DFT results

| Crystal | Space group | System | Theory | Remark | Result | observed |
|---|---|---|---|---|---|---|
| Bi2Sb4Se2Te7 | Cm, No. 8 | - | PBE+D3(BJ) | - | average volume per atom 31.1 Å3/atom | - |
| La3FeAl2O9 | P4/mmm, No. 123 | uniaxial ε_[001] = +3%, ε_⊥ = 0 | GGA-PBE | - | average nearest-neighbor distance 2.068 Å; minimum first-shell coordination distance d_min of O 1.908 Å; longest O bond length in the first coordination shell 2.097 Å | - |
| cubic LaAlO3 | - | uniaxial ε_[111] = +3%, ε_⊥ = 0 | GGA-PBEsol | - | lowest zone-center optical phonon frequency (negative if imaginary) 102.2 1/cm | - |
| AgAs3 | Pm-3m | - | GGA-PBE | doubtful: the cell is unstable against strain in DFT | C11 57.81 GPa; C12 87.96 GPa; C44 -15.55 GPa | - |
| InTlSe2 | I4/mcm, No. 140 | (001)-plane biaxial strain: +1.5% | PET-OMAD-S (machine-learned potential) | - | average volume per atom 26.6 Å3/atom | unstrained InTlSe2 (I4/mcm): volume = 27.77 Å³/atom (diffraction) |
| Mn2PAs | Pmn2_1, No. 31 | (001)-plane biaxial strain: +3%, cell clamped out of plane | GGA-PBE | doubtful: the average over energy may be far from the value at the Fermi level itself, and can even change the other way | electronic density of states near the Fermi level (within about 0.2 eV) 0.553 states/eV per atom | - |
| TiN | Fm-3m | on the lattice of InN | GGA-PBE | - | electronic density of states near the Fermi level (within about 0.2 eV) 0.701 states/eV per atom; mean Fermi speed 4.737 10⁵ m/s | - |
| Ga3Al2Sb5 | C2, No. 5 | - | MACE-MPA-0 (machine-learned potential) | - | E_f -0.17 eV per atom | - |
| NbRh6Ge6 | P6/mmm | - | MACE-MPA-0 (machine-learned potential) | - | modulus of rigidity (Hill average) 66.45 GPa; aggregate Young's modulus Y (VRH) 178.3 GPa; C11 267.6 GPa; C12 134.5 GPa; C13 128.8 GPa; C33 386.3 GPa | - |
| Ni2Ge | P6_3/mmc, No. 194 | - | r²SCAN | - | electronic density of states near the Fermi level (within about 0.2 eV) 0.608 states/eV per atom | - |
| TaW2Mo | P2/m, No. 10 | +1% strain applied along the [010] axis | GGA-PBEsol | - | a-axis length 2.747 Å; unit-cell parameter b 4.532 Å; unit-cell edge length c 5.235 Å; theoretical density 16.70 g/cm^3; average nearest-neighbor distance 2.727 Å; minimum first-shell coordination distance d_min of Mo 2.728 Å | - |
| GeSi7C8 | P3m1, No. 156 | -1.5% strain applied along the [0001] axis | GGA-PBE | - | a-axis length 3.117 Å; unit-cell edge length c 20.10 Å; theoretical density 3.587 g/cm^3; average nearest-neighbor distance 1.886 Å; minimum first-shell coordination distance d_min of Si 1.875 Å; longest Si bond length in the first coordination shell 1.901 Å | - |